Computed values

[DFT (PBEsol)] ordered In0.4Al0.6N [R3m]: theoretical smallest valence-to-conduction band gap at the same k-point = 0.944 eV
[GLLB-SC] PtSe2 (platinum(IV) selenide), 2D form, ε_yy = +2.4%, other strain components zero, y in-plane and ⊥ shortest lattice vector (remark: doubtful): average electron effective mass = 0.31 m_e
[SevenNet-0 (machine-learned potential)] ordered In0.6Ga0.4P0.6As0.4 [R3m], external pressure of 4 GPa (remark: without LO-TO splitting): ω_max(Γ) = 344 cm-1
[rev-vdW-DF2] Al2B2N3Sb [Pmm2]: formation energy = -0.02 eV per atom
[PET-OMAD-S (machine-learned potential)] ordered Sc0.8Al0.2N [I4/mmm]: c44 = 173.4 GPa, Hill-averaged Poisson ratio = 0.174, aggregate compressional wave velocity V_P = 9.880 km/s, S-wave velocity of the polycrystalline material = 6.208 km/s, Debye temperature from elastic wave velocities = 924.7 K
[DFT (PBE)] TiHfO4 [Pmma]: volume per atom = 27.4 Å³/atom
[DFT (PBEsol)] PbCdS2 [R-3m], on the lattice of PbCdSe2: hole effective mass (harmonic mean over directions) = 0.560 m_e
[DFT (PBEsol)] TiS2 (titanium disulphide), 2D form: formation energy = -1.41 eV per atom
[DFT (r2SCAN)] Mg2CaAs2 [P-3m1], +1.6% equibiaxial strain in (0001): theoretical band gap = 1.54 eV
[DFT (PBE)] Sn4AuFe6 [R-3m]: net magnetization = 1.15 μB/atom
[hybrid DFT (HSE06)] ordered Hf0.75Zr0.25S2 [P-4m2]: theoretical smallest valence-to-conduction band gap at the same k-point = 1.564 eV
[hybrid DFT (HSE06)] SnSe2 (stannic selenide) [I-42d], cell parameters taken from SnS2: theoretical band gap = 1.83 eV; vs experiment: SnSe2 (P-3m1): band gap 1.0 eV (n-type)
[PET-OMAD-S (machine-learned potential)] WO3 (tungstic oxide) [P2_1/c]: volume per atom = 13.7 Å³/atom; vs experiment: WO3 (P4/nmm): volume 13.83 Å³/atom (diffraction)
[PET-MAD-S 1.6 (machine-learned potential)] NbYSi2 [Pmn2_1]: bulk modulus = 118 GPa
[DFT (PBEsol)] Pt2FeMo [Pmmm]: volume per atom = 14.1 Å³/atom
[DFT (PBE)] BaSb2 [P6/mmm]: near-Fermi-level density of states (DOS, window half-width ≈ 0.2 eV) = 0.563 states/eV per atom, average v_F = 5.077 10⁵ m/s